Calculated properties

Calculations on Bi<sub>2</sub>Mg<sub>2</sub>Te<sub>5</sub> [P-3m1, No. 164] with rev-vdW-DF2 yield a volume of 31 Å³ per atom.
With DFT (r2SCAN), we obtain for MgIn<sub>2</sub>F<sub>4</sub> [I4/mmm, No. 139] a computed band gap of 2.9 eV.
Calculations on Ba2Mn2SbAsF2 [P4/nmm] with DFT (r2SCAN) yield a volume of 23 Å³ per atom.
Calculations on V<sub>6</sub>ReGa [Pm-3, No. 200] with DFT (r2SCAN) yield a density of 8.62 g/cm³, a cohesive energy of 5.05 eV/atom and a states at Fermi level of 0.70 per eV per atom.
With DFT (PBE), we obtain for Li<sub>5</sub>Pb<sub>6</sub> [Immm, No. 71] a density of 8.05 g/cm³, an energy above competing phases of 28 meV/atom, a cohesive energy of 2.56 eV/atom and a states at Fermi level of 0.37 per eV per atom.
With r2SCAN, of the electrons alone, we obtain for LiPaN<sub>2</sub> [R-3m, No. 166] a refractive index of 2.860 and a birefringence of 0.465.
Calculations on tellurium dioxide [P-42<sub>1</sub>m, No. 113] with a learned potential, harmonic, on a structure that the potential relaxed and DFT didn't yield a lowest optical phonon at Γ (negative if imaginary) by a learned potential of 89 cm⁻¹, a highest phonon at Γ without the LO shift by a learned potential of 816 cm⁻¹, a lowest phonon among the waves that double the cell (negative if imaginary) by a learned potential of 29 cm⁻¹, a most imaginary phonon (negative, or 0 if there is none) by a learned potential of 0 cm⁻¹, a top of the phonon spectrum by a learned potential of 838 cm⁻¹ and a mean phonon frequency by a learned potential of 337 cm⁻¹. Measurements on TeO2 (P43212) find a highest zone-centre phonon of 786 cm⁻¹ (single crystal, 85 K, Raman scattering).
With r2SCAN+rVV10, we obtain for Ba<sub>3</sub>Cu<sub>2</sub>Si<sub>4</sub> [P-62m, No. 189] a net moment of 0.0 μB per atom.
Calculations on Nb2BAs [P63/mmc] with DFT (PBEsol) yield a resistivity at 300 K of 26 μΩ cm.
With DFT (PBE), we obtain for Li<sub>2</sub>TiNiAl<sub>4</sub> [P4/mmm, No. 123] a volume of 14 Å³ per atom.
Calculations on Si<sub>2</sub>B<sub>2</sub>O<sub>7</sub> [P1, No. 1] with r2SCAN, of the electrons alone, at long wavelengths yield a birefringence of 0.095 and a refractive index of 1.524.
Calculations on LiZnGe [P4/nmm, No. 129] with DFT (PBEsol) yield a density of 4.92 g/cm³ and a states at Fermi level of 0.24 per eV per atom.
Calculations on RaPoO<sub>3</sub> [R3c, No. 161] with r2SCAN+rVV10 yield a density of 9.04 g/cm³, an energy above competing phases of -59 meV/atom and a cohesive energy of 4.53 eV/atom.
With hybrid DFT (HSE06), we obtain for Mg<sub>4</sub>H<sub>7</sub>F [Cm, No. 8] a computed band gap of 5.8 eV.
With a calculation of effective masses (r2SCAN on HSE06's structure, without spin-orbit coupling), we obtain for PbGeO3 [Pm-3m] a mean hole mass in r2SCAN of 0.61 mₑ, a density-of-states mass of the electrons of 0.18 mₑ, an electron mass in the lightest direction of 0.18 mₑ, an electron mass in the heaviest direction of 0.18 mₑ, an electrons' distance to the next band at their edge of 5.00 eV and a density-of-states mass of the holes of 2.23 mₑ.
With hybrid DFT (HSE06), we obtain for Ba<sub>3</sub>P<sub>6</sub>O<sub>6</sub>N<sub>8</sub> [P-3, No. 147] an energy of formation of -1.7 eV per atom.
With r2SCAN+rVV10, we obtain for Ba(BF<sub>4</sub>)F [P3, No. 143] a computed band gap of 7.9 eV.
With DFT (r2SCAN), we obtain for CdSi(BO<sub>3</sub>)<sub>2</sub> [R-3, No. 148] (remark: without LO-TO splitting) a top optical phonon of 1263 cm⁻¹.
With anisotropic Eliashberg theory in r2SCAN, we obtain for Li<sub>3</sub>Al [I4/mmm, No. 139] a superconducting temperature by anisotropic Eliashberg theory in r2SCAN of 1.8 K.
With Boltzmann equation in PET-MAD, on a structure that the potential relaxed and DFT didn't, we obtain for Cs<sub>2</sub>Na<sub>2</sub>TiTe<sub>4</sub> [P4<sub>2</sub>/mcm, No. 132] (temperature: 300) a share of the lattice thermal conductivity that is tunnelling between modes at 300 K by the Boltzmann equation in a learned potential of 35 %, a share of the heat-carrying phonons' scattering that is by four-phonon collisions at 300 K by the Boltzmann equation in a learned potential of 23 % and a free path beyond which half of the heat is carried at 300 K by the Boltzmann equation in a learned potential of 3.0 nm.
With DD-r2SCANH with spin-orbit coupling, we obtain for NaSrLaBr<sub>6</sub> [P3, No. 143] a computed band gap of 6.2 eV.
Calculations on Cu<sub>4</sub>SI<sub>2</sub> [P-3m1, No. 164] with r2SCAN+D4 yield a holes' least distance to the next band, among the states near their edge of 0.00 eV, a hole mass in the lightest direction of 0.69 mₑ, a hole mass in the heaviest direction of 8.89 mₑ, a holes' distance to the next band at their edge of 0.00 eV and a mean electron mass within the layers of 0.11 mₑ.
Calculations on KNa<sub>2</sub>NiGe<sub>3</sub> [Cmcm, No. 63] with r2SCAN+rVV10 yield a spin polarisation of the current, negative for the minority spin of 0.0 %, a root-mean-square Fermi velocity of 5.71 10⁵ m/s, a lowest plasma frequency of any direction of 0.48 eV, a resistivity times mean free path of 39.9 10⁻¹⁶ Ω m², a resistivity times mean free path, along the best axis of 13.7 10⁻¹⁶ Ω m² and a highest plasma frequency of 4.53 eV.
Calculations on LaAlSi [I4<sub>1</sub>md, No. 109] with r2SCAN, from the Fermi surface yield a mean plasma frequency of 1.43 eV. Experiment gives it a plasma energy of 1.49 eV (single crystal, 295 K, infrared reflectivity).
Calculations on Hf<sub>5</sub>Ga<sub>3</sub>H [P6<sub>3</sub>/mcm, No. 193] with DFT (r2SCAN) yield a volume of 17 Å³ per atom.
Calculations on Ba<sub>3</sub>TiO<sub>5</sub> [I4/mcm, No. 140] with r2SCAN+rVV10 yield a computed band gap of 3.1 eV.
With r2SCAN+rVV10, we obtain for Tl<sub>2</sub>SnSb<sub>2</sub>S<sub>6</sub> [P-3, No. 147] a lowest optical vibration at Γ of 32 cm⁻¹, a highest vibration at Γ, with the longitudinal shift of 364 cm⁻¹ and a mean frequency of the polar vibrations of 59 cm⁻¹.
With r2SCAN+rVV10, we obtain for BaAg2GaAs [I4mm] an energy of formation of -0.5 eV per atom.
Calculations on sodium lutetium sulfide [R-3m, No. 166] with hybrid DFT (HSE06) yield a computed least direct gap of 4.35 eV, a density of 4.98 g/cm³ and an energy above competing phases of -166 meV/atom.
Calculations on CaAcSb [I4/mmm, No. 139] with anisotropic Eliashberg theory in PBEsol yield a superconducting temperature by anisotropic Eliashberg theory of 0.0 K.
Calculations on ErAlO3 [Pnma] with hybrid DFT (HSE06) (remark: 4f levels left out) yield a computed band gap of 7.8 eV.
Calculations on MgZnNF [Pmc21] with DFT (r2SCAN) yield a volume of 16 Å³ per atom.